DFT results

We ran r²SCAN on Ag3CrGe12Te16 in R3m (remark: the magnetic order is undecided) and found that its largest atomic magnetic moment is 3.27 Bohr magnetons, its spontaneous magnetization is 0.00 T, its magnitude of the spin polarization at the Fermi level is 0.00 % and its E(lowest non-FM order) − E(FM) is -1 meV per magnetic atom.
When a (101)-oriented surface of LaThNiN in Cmcm, orthorhombic (no spin) is calculated with LDA, the work function is 2.8 eV.
We ran r²SCAN on NaF in P63/mmc, hexagonal and found that its high-frequency dielectric constant ε∞ (r2SCAN) is 1.82. Experimentally, NaF (Fm-3m) has an electronic permittivity of 1.7 (square of refractive index).
When the (110) surface of La8GaAl7O24 in Pm-3m is calculated with r²SCAN, the surface formation energy is 2.0 J m-2.
When n = 2 Ruddlesden–Popper Sr3Ti2O7 is calculated with HSE, the V/N is 13 Å³ per atom. Experiment gives it a volume of 12.92 Å³/atom (diffraction).
When Ba2Mg2As2S in R-3m, rhombohedral is calculated with r2SCAN+rVV10, the modulus of rigidity is 34 GPa and the Young's modulus (Y) is 82 GPa.
When a (301)-oriented surface of Be11PtSe12 in Pmna, orthorhombic is calculated with r²SCAN (remark: perhaps lowered by a distortion), the surface formation energy is 0.3 J m-2.
We ran G₀W₀@r2SCAN, with the vacuum from r2SCAN on the (201) surface of MgBeSc2O5 in Pbam and found that its E_vac − E_VBM (G0W0, lowest-energy surface) is 7.67 eV and its G0W0 electron affinity of the most stable surface is 0.52 eV.